DFT-r2SCAN predicts that Al3NbO4(PO4)2 in P31 has a magnetization M of 0.00 μB per atom.
DFT-HSE06 predicts that As$_4$BeGe$_2$Zn in I-4 has a theoretical bandgap of 1.30 eV.
DFT-PBEsol gives Al$_5$Re$_3$Sm$_4$(100) in C222$_1$ a γ$_{surf}$ of 1.48 J/m2.
DFT-r2SCAN gives NNb$_3$Pb$_2$ in I4/mmm (remark: the magnetic order is undecided) a magnetization M of 0.10 μB per atom.
DFT-r2SCAN predicts that AlGe$_2$NiPd in P3m1 has a magnetization M of 0.00 μB per atom.
r2SCAN+rVV10 predicts that tetragonal bismuth chloride oxide has a volume per atom of 18.6 Å³/atom. As measured, BiOCl (P4/nmm) has a volume of 18.49 Å³/atom (293 K, diffraction).
DFT-r2SCAN gives the (110) surface of PtCd in P4/mmm a vacuum work function of 4.42 eV.
r2SCAN+U gives Ba$_{16}$F$_{48}$MoV$_7$ in P-1 (remark: the magnetic order is undecided) a magnetization M of 0.01 μB per atom.
r2SCAN+rVV10 predicts that SrPbSe2 in I41/amd has an enthalpy of formation of -1.53 eV atom⁻¹.
DD-RSH-CAM with spin-orbit coupling predicts that Ga$_4$O$_9$Sb$_2$ in Pbam has a theoretical DD-RSH-CAM minimum direct gap minus fundamental gap of 0.08 eV.
RPBE gives Ni2GeSi in P21/m a DFT (RPBE) adsorption energy for C* of 3.11 eV.
DFT-r2SCAN predicts that CsGe$_2$Ir$_2$ in I4/mmm has a rigidity modulus of 27 GPa and an elastic modulus of 67 GPa.
DFT-r2SCAN predicts that Co3NiPd2 in Pm has a volume per atom of 12.3 Å³/atom.
RPBE gives Mn$_3$N$_4$W in Pmn2$_1$ (compare: mixture) a volume calculated with the RPBE functional of 12.80 Å³/atom, an energy of formation E$_f$ at the RPBE level of -0.215 eV atom⁻¹ and a largest atomic magnetic moment calculated with the RPBE functional of 3.51 μB.
DFT-r2SCAN gives the (001) surface of Cu2CdGe4S10 in I-42d a γ$_{surf}$ of 0.62 J/m2.
DFT-r2SCAN predicts that Co$_2$Ge$_3$ in C2/c has a mass density of 7.61 g cm⁻³, an energy above the convex hull of competing phases of 99 meV/atom, an atomisation energy per atom of 4.20 eV atom⁻¹ and a DOS at E$_F$ of 0.34 per eV per atom.
DFT-r2SCAN predicts that Ba5Hf4TaN10 in P4/n has a theoretical bandgap of 0.00 eV.
DFT-HSE06 gives aluminium titanate in P-1 a theoretical bandgap of 5.12 eV.
r2SCAN+U predicts that MgO$_5$V$_2$ in Cmcm has an enthalpy of formation of -2.63 eV atom⁻¹.
r2SCAN+rVV10 gives Co$_2$GeSe in Pmn2$_1$ a mass density of 8.24 g cm⁻³, an energy above the convex hull of competing phases of 124 meV/atom, an atomisation energy per atom of 4.29 eV atom⁻¹ and a DOS at E$_F$ of 0.35 per eV per atom.
PBE0 predicts that RbCaF3 in Pm-3m has an E$_g$ (PBE0) of 9.45 eV. Experimentally, RbCaF3 (Pm-3m) has a band gap of 10.8 eV (perovskite, impurity luminescence excitation spectrum).
r2SCAN+rVV10 gives H$_6$K$_2$Ru in Fm-3m (remark: the magnetic order is undecided) a magnetization M of 0.00 μB per atom.
DFT-r2SCAN gives AsBa$_6$Mo$_5$O$_{24}$ in P-1 an enthalpy of formation of -2.61 eV atom⁻¹.
r2SCAN+rVV10 gives CrNb$_4$O$_{20}$SiV$_2$ in P2 a volume per atom of 12.5 Å³/atom.
r2SCAN+rVV10 gives Na8Ag3Cd in P422 an enthalpy of formation of 0.01 eV atom⁻¹.
DFT-r2SCAN gives Ba$_2$KNbO$_6$ in Pnma an enthalpy of formation of -2.59 eV atom⁻¹.
DFT-r2SCAN predicts that AlGe$_2$Ru$_6$Ti$_3$(132) in Immm has a γ$_{surf}$ of 2.50 J/m2.
DFT-r2SCAN predicts that dhcp aluminum has a volume per atom of 16.0 Å³/atom. In experiments on Al (Fm-3m), the volume is 16.41 Å³/atom (diffraction).
r2SCAN+rVV10 predicts that KSrSb in F-43m has a rigidity modulus of 12 GPa and an elastic modulus of 32 GPa.
DFT-r2SCAN predicts that Al$_3$FeMn$_2$ in P4/mmm has a compression modulus of 120 GPa.
DFT-r2SCAN gives O$_6$Si$_2$Ti in C2/c a mass density of 2.64 g cm⁻³ and an atomisation energy per atom of 6.52 eV atom⁻¹.
DFT (LDA) predicts that Ag$_2$N$_5$Ta$_6$ in P-3m1 has a mass density of 14.78 g cm⁻³, an energy above the convex hull of competing phases of 149 meV/atom and a DOS at E$_F$ of 0.28 per eV per atom.